Simulation summary

V2WNbO8 (Cmm2, orthorhombic) (ε_biax = +2.4% in the (100) plane) was studied in PBEsol, where its lattice constant a equals 6.543 Å, its lattice constant b equals 6.850 Å, its lattice constant c equals 5.855 Å, its density equals 6.412 g/cm³, its mean distance to the nearest neighbour equals 1.944 Å and its shortest distance from V to its first shell of neighbours equals 1.904 Å.
SnGe3 (P3m1, trigonal) was studied in PBEsol, where its lattice constant a equals 4.168 Å, its lattice constant c equals 13.67 Å, its density equals 5.436 g/cm³, its mean distance to the nearest neighbour equals 2.524 Å, its shortest distance from Ge to its first shell of neighbours equals 2.465 Å and its longest distance from Ge to its first shell of neighbours equals 2.659 Å.
Within PBE, β-FeB (Pnma, orthorhombic) is found to have a lattice constant a of 5.410 Å, a lattice constant b of 2.946 Å, a lattice constant c of 3.995 Å, a density of 6.953 g/cm³, a mean distance to the nearest neighbour of 1.965 Å and a shortest distance from Fe to another atom of 2.137 Å. Measurements on it find a = 5.493 Å (polycrystal, XRD, on the paper's own axes) and a density of 6.71 g/cm³ (X-ray density).
Within PBEsol, Co4YSrC4 (F222, orthorhombic) (ε_biax = -1% in the (001) plane) is found to have a lattice constant a of 5.744 Å, a lattice constant b of 8.548 Å, a lattice constant c of 9.050 Å, a density of 6.880 g/cm³, a mean distance to the nearest neighbour of 2.049 Å and a shortest distance from C to its first shell of neighbours of 1.870 Å.
TaMoSe4 (P-6m2) was studied in rev-vdW-DF2, where its lattice constant a equals 3.377 Å, its lattice constant c equals 12.97 Å, its density equals 7.686 g/cm³, its mean distance to the nearest neighbour equals 2.571 Å, its shortest distance from Se to its first shell of neighbours equals 2.552 Å and its longest distance from Se to its first shell of neighbours equals 2.589 Å.
Al3GaO6 (R-3, rhombohedral) was studied in PBE, where its lattice constant a equals 4.872 Å, its lattice constant c equals 26.52 Å, its density equals 4.508 g/cm³, its mean distance to the nearest neighbour equals 1.883 Å, its shortest distance from Al to its first shell of neighbours equals 1.876 Å and its longest distance from Al to its first shell of neighbours equals 2.027 Å.
Ge11Si (P3m1) was studied in r²SCAN, where its lattice constant a equals 3.998 Å, its lattice constant c equals 19.58 Å, its density equals 5.067 g/cm³ and its mean distance to the nearest neighbour equals 2.441 Å.
In2Sc4YN7 (R3m, rhombohedral) (ε_biax = -1% in the (11-20) plane) was studied in PBEsol, where its lattice constant a equals 3.237 Å, its lattice constant c equals 54.43 Å, its density equals 5.971 g/cm³, its mean distance to the nearest neighbour equals 2.250 Å, its shortest distance from Y to its first shell of neighbours equals 2.323 Å and its longest distance from Y to its first shell of neighbours equals 2.356 Å.
Within PBE+D3(BJ), SnSeTe (P63mc, hexagonal) (under an applied pressure of 1.5 GPa) is found to have a lattice constant a of 3.927 Å, a lattice constant c of 11.88 Å, a density of 6.811 g/cm³, a mean distance to the nearest neighbour of 2.901 Å, a shortest distance from Se to its first shell of neighbours of 2.855 Å and a longest distance from Se to its first shell of neighbours of 3.195 Å.
VMnMgO4 (Cmcm, orthorhombic) was studied in PBE+U, where its lattice constant a equals 5.781 Å, its lattice constant b equals 8.954 Å and its lattice constant c equals 6.528 Å.
Within PBEsol, SiO2 (P1) is found to have a lattice constant a of 4.938 Å, a lattice constant b of 7.112 Å, a lattice constant c of 7.118 Å, a density of 1.927 g/cm³, a mean distance to the nearest neighbour of 1.622 Å and a shortest distance from Si to its first shell of neighbours of 1.611 Å. As measured, SiO2 (P1) has a density of 2.281 g/cm³ (α-tridymite, triclinic (pseudo-orthorhombic)).
w-BN (P63mc, hexagonal) (ε_biax = +1% in the (11-20) plane) was studied in PBEsol, where its lattice constant a equals 2.560 Å, its lattice constant c equals 4.247 Å, its density equals 3.439 g/cm³, its mean distance to the nearest neighbour equals 1.564 Å, its shortest distance from B to its first shell of neighbours equals 1.564 Å and its longest distance from B to its first shell of neighbours equals 1.591 Å. As measured, unstrained BN (w-BN, wurtzite-like, P63mc) has a density of 3.49 g/cm³. As measured, unstrained BN (wurtzite (B4), P63mc) has a = 2.55, c = 4.215 Å (X-ray powder diffraction).
Au3KS2 (C2/m, monoclinic) (ε_biax = -0.75% in the (001) plane) was studied in PBE, where its lattice constant a equals 19.13 Å, its lattice constant b equals 4.419 Å, its lattice constant c equals 8.724 Å, its density equals 6.903 g/cm³, its mean distance to the nearest neighbour equals 2.486 Å and its shortest distance from K to its first shell of neighbours equals 3.248 Å.
Within PBE+D3(BJ), TiZrS2Se2 (P-3m1, trigonal) is found to have a lattice constant a of 3.558 Å, a lattice constant c of 11.57 Å, a density of 4.728 g/cm³ and a mean distance to the nearest neighbour of 2.550 Å.
Within rev-vdW-DF2, Pt2SSeTe2 (Pm, monoclinic) (ε_biax = +1% in the (001) plane) is found to have a lattice constant a of 5.029 Å, a lattice constant b of 3.941 Å, a lattice constant c of 6.707 Å, a density of 9.449 g/cm³, a mean distance to the nearest neighbour of 2.572 Å and a shortest distance from S to its first shell of neighbours of 2.481 Å.
AlGe2TaO6 (Fm-3m, cubic) (under an applied pressure of 2.5 GPa) was studied in PBEsol, where its lattice constant a equals 7.623 Å, its density equals 6.737 g/cm³, its mean distance to the nearest neighbour equals 2.034 Å, its shortest distance from Al to its first shell of neighbours equals 1.856 Å, its longest distance from Al to its first shell of neighbours equals 1.856 Å and its change in volume equals -1.218 %.